Simulation summary

HSE run on rhombohedral NaLiNb2O6 (R3) finished: theoretical energy band gap = 4.51 eV
GGA-PBE run on Si5C3Ge2 (C2), (100) surface, 15.3 Å film (remark: doubtful: the cells may differ in a second way, such as a distortion that only some of them made, so their differences needn't come from the stated change) finished: theoretical energy band gap = 0.42 eV
PBE0@PBE run on β-trisilicon tetranitride (P63/m), (0001) surface plane, t_film = 7.3 Å finished: theoretical energy band gap = 4.01 eV; vs expt.: bulk Si3N4 (amorphous): band gap = 5.0 eV (298 K)
PBE0@PBE run on InAlP2 (P3m1) finished: theoretical energy band gap = 2.85 eV; vs expt.: In0.5Al0.5P (zincblende random alloy, F-43m): smallest direct gap = 2.6 eV (film, low-temperature optical absorption)
RPBE run on indium monoarsenide, (110) thin film, ≈13-Å-thick layer finished: theoretical energy band gap = 0.56 eV
RPBE+D3 run on Li3N-type trisodium nitride, (11-20) surface plane, t_film = 4.4 Å finished: theoretical energy band gap = 0.00 eV
LDA run on Rb3Ge3BrCl2I6 (Cm) finished: theoretical energy band gap = 0.35 eV
HSE run on orthorhombic In2Al3P5 (Imm2) finished: theoretical energy band gap = 1.93 eV
optB88-vdW run on monoclinic Y2ScGaAl2N6 (C2) finished: theoretical energy band gap = 1.10 eV
HSE run on W2MoS3Se3, sheet finished: theoretical energy band gap = 2.18 eV
rVV10 run on orthorhombic tin(II) oxide (Pnma), two-dimensional structure, 3-layer slab finished: theoretical energy band gap = 1.83 eV; vs expt.: SnO (P4/nmm): optical gap = 4.2 eV (nanostructure, 1 layer, electron energy-loss onset)
HSE06@PBE run on defect stannite ZnIn2Se4 (I-42m), (101) surface, 10.5 Å film finished: theoretical energy band gap = 1.81 eV; vs expt.: ZnIn2Se4 (I-42m): band gap = 1.82 eV (film, 293 K, optical absorption)
PBE0@PBE run on tetragonal lead tungsten oxide, (001) surface plane, t_film = 11.9 Å finished: theoretical energy band gap = 5.07 eV; vs expt.: bulk PbWO4 (I41/a): optical gap = 3.8 eV (Urbach fit of room-temperature absorption edge)
LDA run on monoclinic AgAu4In5 (Pm) finished: theoretical energy band gap = 0.00 eV
HSE run on baddeleyite-type TiO2 (P21/c), (001) surface, 7.4 Å film finished: theoretical energy band gap = 4.48 eV; vs expt.: bulk TiO2 (phase not stated): band gap = 3.12 eV (300 K)
HSE06@PBE run on beta-gallium monosulfide (P63/mmc) finished: theoretical energy band gap = 2.26 eV; vs expt.: band gap = 2.5 eV
GGA-PBE run on trigonal CsRbCl2 (P-3m1) finished: theoretical energy band gap = 5.02 eV
r²SCAN run on CsRbI2, (11-20) thin film, ~11 Å slab cut parallel to {110} of the cubic parent structure, with Tl occupying the outermost Rb sites finished: theoretical energy band gap = 3.94 eV
GGA-PBEsol run on triclinic Sr4Hf3NbO12 (P-1) finished: theoretical energy band gap = 0.00 eV
GGA-PBEsol run on TiGaSb (Fdd2), (100) surface, 3.9 Å film finished: theoretical energy band gap = 0.00 eV
HSE06@PBE run on HInO2 (Pmn21), (100) surface, 9.9 Å film finished: theoretical energy band gap = 3.29 eV; vs expt.: HInO2 (Pmn21): optical gap = 3.7 eV (at an unstated temperature, by diffuse reflectance, on a powder)
GGA-PBEsol run on B20 cobalt monosilicide, (001) surface plane, t_film = 8.9 Å finished: theoretical energy band gap = 0.00 eV
HSEsol run on monoclinic zirconium titanate (P21/m), (010) surface plane, t_film = 5.8 Å finished: theoretical energy band gap = 5.67 eV; vs expt.: bulk ZrTiO4 (alloy, Pbcn): band gap = 3.65 eV (diffuse reflectance at room temperature)
HSE06@PBE run on 2H-cadmium diiodide, two-dimensional structure, number of layers: 1 finished: theoretical energy band gap = 3.30 eV; vs expt.: CdI2 (P-3m1): band gap = 3.48 eV (an indirect gap, at 77 K, by optical absorption, on a single crystal)
GGA-PBEsol run on VRh2Sn (I4/mmm), (100) surface, 4.0 Å film finished: theoretical energy band gap = 0.00 eV
HSE06@PBE run on orthorhombic sodium nitrite (Imm2), (110) surface plane, t_film = 14.8 Å finished: theoretical energy band gap = 4.35 eV; vs expt.: bulk NaNO2 (Imm2): optical gap = 3.14 eV (single crystal, 298 K, approximate, optical absorption edge)
HSE06@PBE run on LiF (Fm-3m), (110) surface, 12.9 Å film finished: theoretical energy band gap = 8.05 eV; vs expt.: bulk LiF (NaCl structure, Fm-3m): band gap = 13.6 eV
HSE06@PBE run on SnSi3O8 (Cmmm) finished: theoretical energy band gap = 5.39 eV
LDA run on tetragonal PbZnO2 (P4mm) (remark: doubtful: it relaxed to a cell whose proportions differ from the given one's by over 8%) finished: theoretical energy band gap = 1.48 eV
PW91 run on In4Al3GaSe4Te4, two-dimensional structure finished: theoretical energy band gap = 0.40 eV
GW (G0W0 from PBE) run on Cu2Ag2SO (Cmm2) finished: theoretical energy band gap = 1.40 eV
GGA-PBE run on rhombohedral sodium yttrium chloride (R-3) finished: theoretical energy band gap = 5.29 eV